formula & symmetry & system & functional & average volume per atom [A^3/atom] & lab value \\
\hline
Ta & Im-3m & -1% biaxial strain in the (111) plane & HSE06 hybrid DFT & 17.9 & unstrained Ta (Im-3m): volume 18.06 Å³/atom (diffraction) \\
Ti3Pd & Cmcm & - & PET-OMAD-S (machine-learned potential) & 15.8 & - \\
InSn2Te3 & P-3m1 & - & r2SCAN meta-GGA & 31.5 & - \\
CaGaAlS4 & No. 125 & - & vdW-DF3-opt1 & 21.3 & - \\
Na2Al2SSe3 & No. 5 & - & DFT-LDA & 23.9 & - \\
KLaO2 & R-3m & - & r2SCAN meta-GGA & 18.5 & volume 18.49 Å³/atom (diffraction) \\
InGa3As2N2 & No. 6 & - & PET-OMAD-S (machine-learned potential) & 17.4 & - \\
Ba2AuIn3 & No. 8 & - & HSE06 hybrid DFT & 31.3 & - \\
LiAgAl2Te4 & No. 121 & - & r2SCAN meta-GGA & 30.2 & - \\
Sc3YAl8 & No. 156 & - & PET-OMat-S (machine-learned potential) & 18.8 & - \\
BiAsS & No. 12 & at 1 GPa & rVV10 & 26.2 & - \\
bct elemental silicon & No. 139 & at 2 GPa & GGA-PBEsol & 20.7 & Si (Fd-3m) at ambient pressure: volume 20.02 Å³/atom (300 K, diffraction) \\
InGa2As3 & No. 25 & - & GGA-PBEsol & 24.4 & - \\
LaPtIn3 & No. 107 & - & GGA-PBEsol & 24.2 & - \\
Ca2Pb3O8 & No. 12 & at 5 GPa & MACE-MPA-0+D3(BJ) (machine-learned potential) & 14.7 & - \\
Si3C & No. 166 & - & PET-OMat-S (machine-learned potential) & 14.9 & - \\
AlNbPt2 & P4/mmm & - & LAK & 15.7 & - \\
K2Li2TiTe4 & C222 & - & r2SCAN+D3(BJ)-ATM & 32.2 & - \\
Ba2Sr2AsSbBr2 & No. 10 & - & PET-MAD-S 1.6 (machine-learned potential) & 38.2 & - \\
CaZnGa2 & R-3m & - & HSE06 hybrid DFT & 21.6 & - \\
Mo2WRu3Ni6 & No. 12 & - & HSE06 hybrid DFT & 12.3 & - \\
ScSb2S4Br & No. 12 & - & r2SCAN meta-GGA & 24.8 & - \\
In3Al2N3P2 & No. 8 & - & r2SCAN meta-GGA & 16.7 & - \\
Ta3Mo2Co & No. 123 & - & GGA-PBEsol & 15.5 & - \\